Simulation summary

Mg2GaAl3O8 (R3m, rhombohedral) by r²SCAN => median energy of optical transitions 12.98 eV
TaMoS4 (Pmma, orthorhombic), ultrathin sheet, 1L by rVV10 => energy of cleavage 0.5 J/m2
TiAu9 (C2/m, monoclinic) by MACE-MPA-0 (machine-learned potential) => cell volume per atom 18 Å³ per atom
CsRbPdH2 (Cmcm, orthorhombic) by HSE06 => calculated energy gap 1.9 eV
ThRh2B2C (I4/mmm), N substituting for B, 1 in 10 by r²SCAN => length of lattice vector a 3.855 angstrom, c-axis length 10.22 angstrom, average distance from the dopant atom to the nearest neighboring atom 1.347 angstrom, atomic volume change ΔΩ/Ω_0 -0.482 %
Al6C3N2 (R-3m), Zn substituting for Al (next to 1 C and 3 N), 1 in 24 by r²SCAN => length of lattice vector a 3.260 angstrom, c-axis length 40.37 angstrom, average nearest-neighbor distance at the 4-coordinate dopant site 2.093 angstrom, atomic volume change ΔΩ/Ω_0 0.497 %
delafossite silver aluminium oxide (R-3m, rhombohedral), substitutional Cr on the Ag site, dopant: Cr, 25% by r²SCAN (remark: doubtful) => highest spin moment of any atom 3.472 μB
InGaSSe (C2/m, monoclinic), neutral In self-interstitial, calculated in a cell of 24 atoms by r2SCAN+D3(BJ) => largest displacement magnitude among host-lattice atoms 2.011 angstrom
In2AlSb3 (010) (Imm2, orthorhombic), film 13.5 angstroms in thickness by r²SCAN => EA 3.8 eV
Sc2CuGa2 (P4/mbm), neutral Ga vacancy, 30-atom cell, from the pure elements by r2SCAN+rVV10 => defect formation enthalpy ΔH_f 2.1 eV
Ti4Cu3Al (P4mm, tetragonal), substitutional Nb on the Ti site (site 2 of 4), 1 out of 16 by r2SCAN+SOC => N(E) within ~0.4 eV of E_F 0.535 states/eV per atom
Hf2Ti2VSe10, sheet by LDA => work function 5.6 eV
Ni2Se3 (R-3c) by r²SCAN => N(E) within ~0.4 eV of E_F 0.561 states/eV per atom
Hf4Ti2Si3Ge (Amm2, orthorhombic) by HSE06 => N(E) within ~0.4 eV of E_F 0.559 states/eV per atom, ΔE_mix vs. P4/mbm Hf2TiSi2 and P4/mbm Hf2TiGe2 0.893 meV/atom
Sn5Ge7 (P3, trigonal), substitutional Mn on the Sn site (next to 1 Ge and 3 Sn), 1 out of 15 by r²SCAN => ΔE_sub 1.0 eV
Cs2PdHgBr6 (I4/mmm, tetragonal), substitutional S on the Br site (next to 1 Pd), 1 out of 24 by r²SCAN (remark: doubtful: the result may have an error that comes from the set-up or the analysis) => highest spin moment of any atom 0.480 μB
LiAgSO4 (I-4), (100) surface, 12.7 Å film by HSE06 => ⟨d_NN⟩ 1.657 angstrom, extent of the slab's atomic coordinates along the surface normal 12.26 angstrom, shortest interatomic distance 1.454 angstrom
Y8IrZn2 (P-1, triclinic), neutral Zn-site vacancy, calculated in a cell of 33 atoms by HSE06 => N(E) within ~0.4 eV of E_F 0.636 states/eV per atom
CsMgBr3 (caesium magnesium bromide) (P6_3/mmc, hexagonal), neutral Cs-site vacancy, vs. pure elements, 30 atoms/cell by PBEsol => defect formation enthalpy ΔH_f 5.0 eV
KFeO2 (potassium monoferrite) (I-42d, tetragonal), substitutional Pb on the Fe site, 1 out of 8 by OFR2 => calculated largest spacing between adjacent energy levels near the Fermi level 0.764 eV, calculated gap between the highest occupied and lowest unoccupied levels 0.764 eV
Mg5GaSn (P4/mmm, tetragonal) by r²SCAN => N(E) within ~0.4 eV of E_F 0.269 states/eV per atom
Sr2ZnO3 (C2/c, monoclinic) by PBEsol => polycrystalline shear modulus in the Voigt-Reuss-Hill approximation 44.03 GPa, modulus of elasticity (Hill average) 113.1 GPa, Voigt-Reuss-Hill Poisson ratio ν_VRH 0.285
Sr3V2O8 (strontium orthovanadate) (C2, monoclinic), (100)-oriented surface, film 13.1 angstroms in thickness by HSE06 => calculated energy gap 4.7 eV; vs lab value: bulk Sr3V2O8 (R-3m): band gap = 3.45 eV (powder, 295 K, UV-visible diffuse reflectance)
Fe3Al2Si (P6_3/mmc, hexagonal) by PBEsol => length of lattice vector a 4.781 angstrom, c-axis length 7.270 angstrom
Sc2InS (R3m, rhombohedral) by PBEsol => elastic stiffness c13 56.48 GPa, elastic stiffness c33 148.6 GPa, elastic stiffness c44 53.98 GPa, Voigt-Reuss-Hill Poisson ratio ν_VRH 0.256, longitudinal wave velocity of the polycrystalline aggregate 5.449 km s⁻¹, shear sound speed (polycrystalline) 3.122 km s⁻¹
NiCu2Al (P4/mmm), Zn substituting for Al, 25% Zn by HSE06 => N(E) within ~0.4 eV of E_F 0.296 states/eV per atom
AlGa3S6 (Cm, monoclinic) by HSE06 => calculated energy gap 3.8 eV
K3H2F (Immm) by SevenNet-l3i5 (machine-learned potential) => lowest optical-branch frequency at the BZ center (negative for an imaginary mode) 96.01 cm⁻¹
NiP2 (nickel diphosphide) (Pnnm, orthorhombic) by PBEsol => N(E) within ~0.4 eV of E_F 0.252 states/eV per atom
Fe2Pd8Au (C2/m, monoclinic) by PBEsol => cell volume per atom 14 Å³ per atom
Ag3I2ClBr6 (C2/m, monoclinic) by PBEsol+D3 (remark: doubtful: it includes the strain energy of another functional's geometry) => ΔE_mix vs. C2/m AgIBr2 and C2/m AgClBr2 5.925 meV/atom
Ta4Nb5 (10-10) (P-3m1, trigonal), film 16.1 angstroms in thickness by HISS => work function 3.8 eV